Calculated properties

| Compound | Space group | Case | Functional | Mean atomic volume [A^3/atom] | measured |
|---|---|---|---|---|---|
| ordered Si0.5Ge0.25Sn0.25 | R3m | uniaxial strain ε = +0.8% along [1-100] | DFT (r2SCAN) | 24.3 | - |
| Cd2SSe | P-4m2 | - | DFT (PBEsol) | 26.5 | - |
| GeHf2O6 | C222 | at 1 GPa | SevenNet-0 (machine-learned potential) | 21.9 | - |
| Sn5CdMg2O8 | Pm | at a pressure of 6 GPa | PBE+D3(BJ) | 15.0 | - |
| NiCo2Ru3 | P-3m1 | - | PET-OMat-S (machine-learned potential) | 12.4 | - |
| TiZrSr2O6 | P4/mcc | (001) biaxial strain, ε = +1% | PET-OMAD-S (machine-learned potential) | 12.9 | - |
| NiZnGa2 | P-3m1 | at 2 GPa | AM05 | 15.1 | - |
| Zn3Ag3Au2 | P4mm | - | PET-MAD-S 1.6 (machine-learned potential) | 16.2 | - |
| MgSn5Se6 | P4mm | - | r2SCAN+rVV10 | 27.7 | - |
| ordered Ge0.25Si0.75O2 | Fmm2 | - | SevenNet-0 (machine-learned potential) | 18.7 | - |
| MoW2O9 | Cmmm | (001) biaxial strain, ε = -1.6% | DFT (PBEsol) | 14.6 | - |
| SiC (silicon carbide) | P63/mmc | - | GFN1-xTB (tight binding) | 11.7 | SiC (24-layer polytype, R3m): volume 10.37 Å³/atom (diffraction) |
| ordered In0.5Al0.5N | P-6m2 | at a pressure of 4 GPa | SCAN | 12.3 | - |
| NbPCl | R3m | - | PBE+D3(BJ) | 20.4 | - |
| CeLaBr6 | P-6 | uniaxial strain ε = +2% along [11-20] | DFT (PBE) | 32.4 | - |
| Ti4YCa2LiO12 | I4/mmm | at a pressure of 4 GPa | PET-OMat-S+D3(BJ) (machine-learned potential) | 11.2 | - |